- C10H6Tl2F4N4 (space group C2/m), pressure: 1 GPa: rVV10 electron effective mass 1.80 m0
- LiScO2 (space group R-3m): PBEsol+U harmonic average of the effective mass of holes over crystal directions 1.129 m0
- selenium(IV) oxide (SeO2) (space group I4_1/amd): HSE06+D3(BJ) calculated E_g 0.83 eV
- La2Rh4FeSb3 (space group P-4m2), on the lattice of La2Rh4FeAs3: PBEsol+DMFT maximum dynamically screened moment of a d shell in the paramagnetic state 2.502 μB, maximum instantaneous local moment of a d shell 2.727 μB
- Bi2SbSe4 (space group Imma), at the lattice parameters of Bi2SbTe4: DFT-LDA density of states within about 0.4 eV of the Fermi energy 0.413 states/eV per atom
- ordered InGa0.5Al0.5O3 (space group Cm), (010)-plane biaxial strain: +0.5%: mBJ electron effective mass 0.35 m0
- Zr6SnBi2 (space group P-62m): HSE density of states within about 0.2 eV of the Fermi energy 0.258 states/eV per atom, Voigt–Reuss–Hill shear modulus 49.49 GPa, aggregate Young's modulus Y (VRH) 129.4 GPa, C11 182.7 GPa, C12 95.14 GPa, C13 75.17 GPa
- DyPo (space group R-3m), (11-20)-plane biaxial strain: +2.4%: SCAN+rVV10 magnetization M 0.00 Bohr magnetons per atom
- GeH4 (space group Cmcm): r²SCAN+rVV10 (remark: doubtful: two programs disagree under rev-vdW-DF2) minimum nearest-neighbour distance for Ge 2.281 Å
- U2OsC2 (space group I4/mmm): r²SCAN density of states within about 0.2 eV of the Fermi energy 0.726 states/eV per atom, largest local magnetic moment (spin contribution) 0.866 μB
- Ti2Si2MoC5 (space group P3m1): rSCAN density of states within about 0.2 eV of the Fermi energy 0.339 states/eV per atom
- Cd2BiPO6 (space group Cmc2_1): MACE-MPA-0 (machine-learned potential) minimum optical phonon frequency ω_min at the Γ point (imaginary modes negative) 48.41 cm-1
- InSbSeTe2 (space group R3m), pressure: 6 GPa: r²SCAN+D3(BJ) a-axis length 4.071 Å, lattice parameter c 27.77 Å, crystallographic density D_x 7.133 g/cm^3, ⟨d_NN⟩ 2.862 Å, min. Te–1NN distance 2.826 Å, longest Te bond length in the first coordination shell 2.907 Å
- C12H12Br2Cl2CuN2 (space group P-1), (001)-plane biaxial strain: -1.5%: DFT-LDA magnetization M 0.03 Bohr magnetons per atom
- LiNi2 (space group Pnma), at the lattice parameters of MgNi2: AM05 calculated E_g 0.00 eV
- Sr3Sc2O6 (space group I4/mmm): optB88-vdW calculated E_g 2.61 eV
- ScU3Cu8Si8 (space group I4mm), (001)-plane biaxial strain: +1.5%: GGA-PBEsol density of states within about 0.4 eV of the Fermi energy 1.103 states/eV per atom, electron spin polarization in an energy window around E_F 64.50 %, largest local magnetic moment (spin contribution) 1.853 μB, E_strained − E_unstrained 2.505 meV atom⁻¹, mean in-plane normal stress in the tension-positive convention 1.986 GPa
- TlTaF8 (space group Amm2): HSE calculated lowest direct band-gap energy E_dir 4.149 eV, 50th-percentile optical transition energy 12.56 eV
- InGaAlSb3 (space group I4mm): SCAN (remark: doubtful: it includes the strain energy of another functional's geometry) formation enthalpy 0.03 eV/atom
- RhAsS (space group Pmn2_1): GW (G₀W₀@HSE06) calculated lowest direct band-gap energy E_dir 1.956 eV, 50th-percentile optical transition energy 4.218 eV
- ordered CsInAs0.75P0.25 (space group P1): MS1 (remark: doubtful: it includes the strain energy of another functional's geometry) formation enthalpy -0.44 eV/atom
- Hf4Zn2Sn5 (space group P2/m): SevenNet-l3i5 (machine-learned potential) Voigt–Reuss–Hill shear modulus 22.14 GPa, aggregate Young's modulus Y (VRH) 60.55 GPa, Poisson's ratio (Voigt–Reuss–Hill average) 0.367, polycrystalline longitudinal elastic wave velocity v_l 3.244 km/s, v_t (polycrystal) 1.486 km/s, Debye temperature (elastic) 178.9 K
- Zr2TiS6 (space group P-31m), P-31m chemical order, 67% hetero-pairs: r²SCAN+rVV10 a-axis length 6.223 Å, lattice parameter c 5.813 Å, crystallographic density D_x 3.600 g/cm^3, ⟨d_NN⟩ 2.474 Å
- iron (Fe) (space group Fm-3m), +1% [111] uniaxial strain: rMS-RPBEl (remark: doubtful) magnetization M 2.68 Bohr magnetons per atom [experiment: unstrained Fe (Im-3m): saturation moment per atom 2.22 μB (magnetization)]
- YPt5 (space group Cm), on the lattice of PuPt5: GGA-PBEsol ⟨d_NN⟩ 2.720 Å, ⟨d_NN⟩ (Y site, 16-fold coordination) 3.109 Å
- BeHgCdS3 (space group Imm2): MACE-MPA-0 (machine-learned potential) bulk modulus 56 GPa
- Ga4CO4 (space group Cmc2_1): TPSS (remark: doubtful) harmonic average of the effective mass of holes over crystal directions 0.927 m0
- CaMg2Hg3O6 (space group C2/m): GW (G₀W₀@PBE) calculated lowest direct band-gap energy E_dir 3.545 eV
- BaCuCrF6 (space group C2): r²SCAN largest local magnetic moment (spin contribution) 2.882 μB, 50th-percentile optical transition energy 8.830 eV
- C16H4F6P2S2 (space group P-1): r²SCAN+D3(BJ) volume 12.3 A^3/atom
- ordered CdSe0.2Te0.8 (space group I-4): PET-MAD-S 1.6 (machine-learned potential) volume 33.9 A^3/atom
- Sb2O2Se (space group Immm): GGA-PBEsol density of states within about 0.2 eV of the Fermi energy 0.079 states/eV per atom